Simulation summary

compound; space group; system; theory; remark; resistivity at 300 K [μΩ cm]; lab value
Nb7Ta; I4/mmm, No. 139; -; GGA-PBEsol; -; 19.2; -
LaNiAl; P-62m, No. 189; -; r²SCAN; -; 101.8; -
RhNiAl2; P4/mmm, No. 123; -; GGA-PBEsol; -; 9.7; -
SrNiSn2Ge; I4mm, No. 107; -; GGA-PBEsol; -; 21.6; -
MgYCuGa; F-43m, No. 216; -; GGA-PBEsol; -; 15.7; -
ScSbS; P4/nmm, No. 129; -; GGA-PBEsol; -; 12.9; -
Zr2CS MAX phase; -; -; GGA-PBEsol; -; 13.1; resistivity = 176 μΩ cm (211 MAX phase, hexagonal, ceramic, 99.2% dense, 293.15 K, four-probe)
RuAl4; P-6m2, No. 187; cell parameters taken from AgAl4; GGA-PBEsol; -; 10.4; -
beta-LiAl; -; +2.25% (110) biaxial strain; r²SCAN; doubtful: two programs disagree under PBEsol; 38.3; unstrained LiAl (Fd-3m): resistivity = 27 μΩ cm (295 K)
A15 Mo; -; -; r²SCAN; -; 20.6; Mo (Im-3m): resistivity = 5.2 μΩ cm (293 K)
MoRuSi; I4mm, No. 107; -; GGA-PBEsol; -; 33.3; -
MgY2Rh; P4/mmm; -; r²SCAN; -; 23.3; -
IrCu3; Pmmm; on the lattice of IrRh3; r²SCAN; -; 23.0; -
MgLaPtAu; R3m; -; GGA-PBEsol; -; 15.5; -
HfZrAg; I4mm, No. 107; -; r²SCAN; -; 20.8; -
ZrCuAg; P4/nmm, No. 129; -; r²SCAN; -; 29.0; -